Calculated properties

Formula	Space group	System	Method	Result	expt.
HgMnCl4	R-3m	-	r2SCAN+rVV10	magnetization M 0.8 μB/atom	-
ReAlSi	I4mm	-	r2SCAN	shear elastic modulus 183 GPa; Young modulus 432 GPa	-
FeNi3Al2Si2	P21	-	r2SCAN	site magnetic moment (max.) 1.50 μ_B; μ_0M_s 0.00 T; abs(P(EF)) 0.0 %; FM stabilisation energy against the most favourable competing order -44.9 meV per magnetic atom	-
MgNb2N4	Fd-3m	-	r2SCAN	cell volume per atom 12 Å^3/atom	-
Sc4Ag2ZnSn2	P-3m1	NSP calculation	r2SCAN	density ρ 5.95 g/cm3; energy of cohesion 3.68 eV/atom; electronic DOS g(EF) 0.95 per eV per atom	-
Cs2MnP2	Ibam	-	r2SCAN	magnetization M 0.6 μB/atom	-
Fe2NiGa	P42/mmc	-	PBE	site magnetic moment (max.) 2.61 μ_B; μ_0M_s 1.16 T; abs(P(EF)) 46 %; FM stabilisation energy against the most favourable competing order 134 meV per magnetic atom	Fe2NiGa (inverse Heusler, Hg2CuTi type, F-43m): saturation moment per atom 1.222 μB (SQUID magnetometry)
Yb2InGe2	P4/mbm	-	r2SCAN	shear elastic modulus 41 GPa; Young modulus 100 GPa	-
Heusler Ru2NbGa	-	-	HSE06	calculated band gap Eg 0.1 eV	-
Mn2FePd6Zn	I-4m2	-	r2SCAN	density ρ 9.96 g/cm3; energy of cohesion 4.08 eV/atom; electronic DOS g(EF) 0.413 per eV per atom	-
Li2BeP4O12	P-421c	-	a fit to the RPA's screening (on r2SCAN's bands)	range-separation parameter μ 1.40 Å⁻¹	-
Ba2HgPb	Fm-3m	-	r2SCAN+rVV10	density ρ 7.62 g/cm3; ΔE vs. competing phases -44 meV per atom; energy of cohesion 2.82 eV/atom; electronic DOS g(EF) 0.04 per eV per atom	-